Calculated properties

Q: What does PBEsol give for As₂SrZn₂ (No. 139)?
A: The formation energy is -0.59 eV atom⁻¹.

Task: estimate the r²SCAN+D3(BJ) result for B-O₅V₂ ([001], [010] shear strain component = +4.5%).
Answer: theoretical direct band gap 1.824 eV
Experiment gives unstrained O5V2 (Pmmn) a smallest direct gap of 2.3 eV (powder, diffuse reflectance).

Q: What does TM give for AgMgSi₂SrZn (No. 8)?
A: The DOS near EF (about ±0.4 eV) is 0.337 states/eV per atom.

Q: What does rVV10 give for CaAuO2 (C2/m)?
A: The electron band mass is 0.36 m_e.

Task: estimate the r2SCAN result for C₂CrMoTaV (No. 99).
Answer: average volume per atom 11.4 Å^3/atom

Q: What does SCAN+rVV10 give for CaOSZn (No. 186)?
A: The theoretical direct band gap is 3.369 eV.
When it is measured, the band gap is 3.7 eV (hexagonal).

Task: estimate the PBEsol result for BaNi₂O₇Pb₂ (No. 139) (in the unit cell of BaNi₂Sn₂O₇).
Answer: DOS near EF (about ±0.4 eV) 0.286 states/eV per atom, spin polarization near the Fermi level 8.98 % and highest spin magnetic moment among all atomic sites 1.403 μB

Q: What does PBEsol give for BaGe₂Zn₂ (No. 139)?
A: The DOS near EF (about ±0.2 eV) is 0.203 states/eV per atom, the direction-averaged Drude plasma frequency is 3.453 eV, the intraband plasma frequency ωp (E ∥ ab) is 3.738 eV, the intraband plasma frequency ωp (E ∥ c) is 2.797 eV, the directionally averaged resistivity–mean free path product is 32.63 10⁻¹⁶ Ω m² and the (ρλ)_ab is 28.92 10⁻¹⁶ Ω m².